{"formula": "LuBO₃", "sg": "Pnma", "case": "under 3 GPa pressure", "xc": "PBE+U", "volume [Å³ per atom]": 10.3, "experiment": "LuBO3 (R-3c) at ambient pressure: volume 11.31 Å³/atom (diffraction)"}
{"formula": "Mg₂Cu", "sg": "P6₂22", "xc": "MACE-MPA-0 (machine-learned potential)", "volume [Å³ per atom]": 18.3, "experiment": "Mg2Cu (Fddd): volume 18.22 Å³/atom (diffraction)"}
{"formula": "ZrTi5", "sg": "P-6m2", "case": "at 5 GPa", "xc": "MACE-MPA-0 (machine-learned potential)", "volume [Å³ per atom]": 17.6}
{"formula": "Na2CdSi", "sg": "F-43m", "xc": "PBE+SOC", "volume [Å³ per atom]": 21.1}
{"formula": "ordered Mg₀.₂₅Zn₀.₇₅O", "sg": "I4̄2m", "xc": "GGA-PBE", "volume [Å³ per atom]": 12.3}
{"formula": "HfNb₅N₆", "sg": "P6̄m2", "case": "+1.2% [112̄0] uniaxial strain", "xc": "MACE-MPA-0 (machine-learned potential)", "volume [Å³ per atom]": 11.0}
{"formula": "HfZrCN", "sg": "P3m1", "xc": "PW91", "volume [Å³ per atom]": 12.5}
{"formula": "Zr₃SiO₄", "sg": "Imm2", "xc": "GGA-PBEsol", "volume [Å³ per atom]": 12.4}